formula	symmetry	case	functional	remark	result	lab value
ScPtNiGa	P-6m2, No. 187	-	MACE-MPA-0 (machine-learned potential)	-	bulk modulus 129 GPa	-
Sn₄SiGe₃	Pm, No. 6	neutral silicon antisite on the germanium site (next to 1 Si and 3 Sn), 32-atom cell, from the pure elements	SevenNet-0+D3(BJ) (machine-learned potential)	-	formation energy 0.22 eV	-
Ru2IrSi3	P4/mmm	(110) surface, 8.3 Å film	PET-OMAD-S (machine-learned potential)	-	surface energy 1.27 J/m²	-
Mg2Ga	P63/mmc	(0001) surface, 21.6 Å film	DFT-PBEsol	-	surface energy 0.65 J/m²	-
Ag2Cu7	R-3	(11-20) surface, 9.1 Å film	DFT-PBEsol	doubtful: the k-mesh, or the interpolation on it, may be too coarse	work function 4.59 eV	-
VRuCoSi₃	R3m, No. 160	-	rev-vdW-DF2	-	density of states within about 0.4 eV of the Fermi level 0.601 states/eV per atom	-
Al2BP2As	P3m1	(11-20) surface, 7.4 Å film	DFT-r2SCAN	-	calculated smallest direct gap 1.270 eV	-
D024 TiPt₃ (0001) surface	P6₃/mmc, No. 194	15.7 Å film	optB88-vdW	-	work function 5.52 eV	TiPt3 (Pm-3m): work function 5.02 eV (single crystal, (111) face, ultraviolet photoelectron spectroscopy)
MnCo₅Ga₂ (100) surface	I4/mmm, No. 139	6.0 Å film	DFT-PBEsol	-	mean distance to the nearest neighbour 2.384 Å; distance between the film's outermost nuclei 4.510 Å; shortest distance between two atoms 2.341 Å	-
InSb₃STe₅	Cm, No. 8	2D slab, 3 layers	r²SCAN+D3(BJ)	-	calculated band gap 0.35 eV	-
ZnCdSnGeAs₄	P1, No. 1	-	MACE-MPA-0 (machine-learned potential)	-	bulk modulus 55 GPa	-
YbZnSn	P63mc	(11-20) surface, 9.2 Å film	PET-OMat-S (machine-learned potential)	-	surface energy 0.73 J/m²	-
TaPt₃	Pmmn, No. 59	-	DFT-r2SCAN	-	density of states within about 0.4 eV of the Fermi level 0.502 states/eV per atom	-
Y2ScInO	P4/mmm	neutral Y-on-In antisite, 30-atom cell	DFT-r2SCAN	-	density of states within about 0.4 eV of the Fermi level 0.729 states/eV per atom	-
Ba₄In₂O (001) surface	I4₁/amd, No. 141	15.2 Å film	SevenNet-0 (machine-learned potential)	-	surface energy 0.19 J/m²	-
RbK₂PtO₄ (100) surface	I-4m2, No. 119	12.7 Å film	WC	-	calculated band gap 0.00 eV	-
Cd₃HgZn₃S₇	R3m, No. 160	neutral sulfur-site vacancy (site 3 of 7), 42-atom cell	DFT-HSE06	-	calculated widest gap near the Fermi level 1.555 eV; calculated gap between filled and empty levels 1.555 eV	-
CrNi5	P4/mmm	-	SevenNet-l3i5 (machine-learned potential)	-	lowest optical phonon at the zone centre (negative if imaginary) 98.85 cm⁻¹	-
Mg₃Y₃PtSi₂	P-62m, No. 189	neutral yttrium antisite on the magnesium site, 27-atom cell	r²SCAN+D3(BJ)	-	density of states within about 0.4 eV of the Fermi level 0.335 states/eV per atom	-
Ruddlesden-Popper Sr3Fe2O6	I4/mmm	(101) surface, 7.5 Å film	rigid-ion Morse (force field)	not the ground state	surface energy 1.13 J/m²	-
Hf₃C₂Sb	P6₃/mmc, No. 194	-	DFT-r2SCAN	-	density of states within about 0.4 eV of the Fermi level 0.320 states/eV per atom	-
NbPtGe	P-6m2, No. 187	neutral platinum antisite on the germanium site, 36-atom cell	DFT-r2SCAN	-	mean outward shift of the defect site's first shell of neighbours 0.113 Å; largest shift of a host atom 0.284 Å	-
In₄GaN₅	R3m, No. 160	neutral nitrogen-site vacancy (site 3 of 5), 30-atom cell, from the pure elements	DFT-r2SCAN	-	formation energy 1.69 eV	-
ZrPdCuIn	F-43m, No. 216	-	mTASK	-	calculated band gap 0.00 eV	-
Ca4H2F2BrCl3	Fmm2	-	HSE06+D3(BJ)	-	volume 16.9 Å³ per atom	-
MgLaSn	I4/mmm, No. 139	-	SOGGA	-	density of states within about 0.2 eV of the Fermi level 0.530 states/eV per atom	-
Ti₂GaC MAX phase	P6₃/mmc, No. 194	-	DFT-PBEsol	-	density of states within about 0.2 eV of the Fermi level 0.339 states/eV per atom	-
LaCo₂ (11-20) surface	P6/mmm, No. 191	3.9 Å film	PBEsol+DMFT	-	calculated band gap 0.00 eV	-
Ta2Rh3	Fdd2	(010) surface, 6.6 Å film	DFT (LDA)	-	work function 4.48 eV	-
AgInSe₂	R-3m, No. 166	arsenic incorporated on the silver sublattice, 1 in 13	DFT-HSE06	doubtful: it includes the strain energy of another functional's geometry	substitution energy 0.79 eV	-
RbCd₄P₂As	R-3m, No. 166	-	WC	-	formation energy -0.20 eV per atom	-
TiCo₃ (0001) surface	P6₃/mmc, No. 194	6.2 Å film	DFT-r2SCAN	doubtful	net magnetic moment 0.79 μB per atom	-